| Compound | Case | Theory | Remark | Calculated widest gap near the Fermi level [eV] | Calculated gap between filled and empty levels [eV] | measured |
|---|---|---|---|---|---|---|
| cubic inverse perovskite Ca3GeO | chlorine incorporated on the germanium sublattice, 1 in every 8 substituted | r²SCAN+rVV10 | doubtful: the moment doesn't fit the electron count, so bands are partly filled on this k-mesh | 0.370 | 0.000 | undoped Ca3GeO (Imma): band gap = 0.8 eV (powder, diffuse reflectance) |